Simulation summary

PBE run on Nb4ZnAg2Al6Si3 (No. 25) finished: density of states within about 0.4 eV of the Fermi level = 0.347 states/eV per atom
PBEsol run on C15 HfZn2 (Fd-3m), neutral Hf vacancy, 24-atom cell finished: density of states within about 0.4 eV of the Fermi level = 0.733 states/eV per atom
r2SCAN run on NbWS3Se (No. 156), Br(S) (site 3 of 3), 8.33% Br substitution finished: density of states within about 0.4 eV of the Fermi level = 0.305 states/eV per atom
LAK run on PdAu (R-3m), Ag substituting for Au, 1 in 16 (remark: doubtful) finished: density of states within about 0.4 eV of the Fermi level = 0.571 states/eV per atom
PBEsol run on TiMoN2 (No. 194) finished: density of states within about 0.4 eV of the Fermi level = 0.520 states/eV per atom
r²SCAN+SOC run on TaV2 Laves phase (No. 227) finished: density of states within about 0.4 eV of the Fermi level = 1.257 states/eV per atom
LDA run on NbPbS2 (No. 194), Te(S), 1/16 substitution finished: density of states within about 0.4 eV of the Fermi level = 0.311 states/eV per atom
GFN1-xTB (tight binding) run on NbWSe4 (No. 187), As(Se) (next to 3 W), 1/16 substitution finished: density of states within about 0.4 eV of the Fermi level = 0.740 states/eV per atom
r2SCAN run on Hf4CN3 (No. 65), v(Hf)[0] (next to 2 C and 4 N), 32-atom host supercell finished: density of states within about 0.4 eV of the Fermi level = 0.209 states/eV per atom
PBE run on ScNb2VB4 (No. 38) finished: density of states within about 0.4 eV of the Fermi level = 0.455 states/eV per atom
LDA run on NbW3S8 (No. 25), Nb(W)[0] (site 3 of 3), 24-atom host supercell (remark: doubtful) finished: density of states within about 0.4 eV of the Fermi level = 0.346 states/eV per atom
LDA run on ZrFe6Ge6 (No. 191) finished: density of states within about 0.4 eV of the Fermi level = 1.039 states/eV per atom, spin polarisation near the Fermi level = -43.25 %, largest spin moment on one atom = 1.202 μB; vs lab value: ordered moment 1.96 μB (for Fe, 2 K, powder neutron diffraction)